DFT-PBEsol predicts that ordered CdS₀.₅Se₀.₅ (space group P3m1, no. 156) (-1% biaxial strain in the (0001) plane) has an average electron effective mass of 0.07 m₀.
DFT-PBE gives IrPtSi₂ (space group P2₁/m, no. 11) (+1% biaxial strain in the (010) plane) a N(E) within ~0.2 eV of EF of 0.152 states/eV per atom, a ΔE vs. the undeformed cell of 3.276 meV atom⁻¹ and an average in-plane stress (tensile positive) of 3.468 GPa.
DFT-PBEsol gives AlBiO3 (space group R3c) (on the lattice of ScBiO3) a theoretical lowest direct bandgap of 3.169 eV.
PET-OMat-S (machine-learned potential) gives WP (space group P-6m2, no. 187) a C44 of 170.9 GPa.
DFT-PBE predicts that MnCoOS (space group Cm) (+1% uniaxial strain along [010]) has a cell volume per atom of 14 Å3/atom.
GFN1-xTB (tight binding) gives Al₆P₄AsSb (space group Cm, no. 8) a bulk modulus K of 70 GPa.
PET-MAD-S 1.6+D3(BJ) (machine-learned potential) gives HgTe (space group F-43m, no. 216) a cell volume per atom of 35 Å3/atom. In experiments on it, the volume is 34.01 Å³/atom (diffraction).
DFT-PBE gives cubic Sr2Si (space group Fm-3m) an isotropic shear modulus μ (Hill approximation) of 17.76 GPa, a Young's modulus (Voigt–Reuss–Hill average) of 44.25 GPa, a C11 of 65.63 GPa, a C12 of 10.70 GPa and a C44 of 13.17 GPa.
DFT-PBE predicts that Ti₂PtNiSi₄ (space group Pm, no. 6) has a calculated density of 6.441 g cm⁻³, a mean nearest-neighbor separation of 2.410 angstrom, a unit-cell parameter a of 5.415 angstrom, a b-axis length of 3.662 angstrom, a length of lattice vector c of 6.005 angstrom and a lattice angle β of the conventional cell of 90.60 deg.
DFT-PBEsol predicts that SrBi₂O₆ (space group P-31m, no. 162) (+3% uniaxial strain along [0001]) has a theoretical lowest direct bandgap of 1.604 eV.
DFT-PBE predicts that fluorite CdF₂ (space group Fm-3m, no. 225) has a calculated density of 6.033 g cm⁻³, a mean nearest-neighbor separation of 2.378 angstrom, a unit-cell parameter a of 5.491 angstrom and an average of the 8 shortest interatomic distances from the Cd site of 2.378 angstrom. Measurements on CdF2 (Fm-3m) find a density of 6.3 g/cm³ (298 K) and a = 5.389 Å (fluorite).
DFT-PBEsol predicts that RuCo₃GeSi₃ (space group R3, no. 146) (+1.5% biaxial strain in the (0001) plane) has a cell volume per atom of 12 Å3/atom.
PET-OMat-S (machine-learned potential) gives SnSi₅ (space group P3m1, no. 156) a C44 of 41.65 GPa, a Poisson's ratio from the Hill-averaged bulk and shear moduli of 0.234, a Vickers hardness (empirical model) of 7.174 GPa, a polycrystalline longitudinal sound velocity of 6.581 km s⁻¹, a polycrystalline shear wave velocity of 3.876 km s⁻¹ and a Debye temperature from elastic wave velocities of 451.8 K.
PBE+U gives Eu₃Pd₂₀Si₆ (space group Fm-3m, no. 225) a highest spin moment of any atom of 6.700 Bohr magnetons.
PW91 predicts that LiMg₂Ge (space group Fm-3m, no. 225) has a N(E) within ~0.2 eV of EF of 0.492 states/eV per atom and a mean carrier speed at the Fermi energy of 7.749 10⁵ m/s.
DFT-PBE predicts that SrPbZrTiO₆ (space group Pmm2, no. 25) (+3% uniaxial strain along [001]) (remark: doubtful) has an average electron effective mass of 0.88 m₀.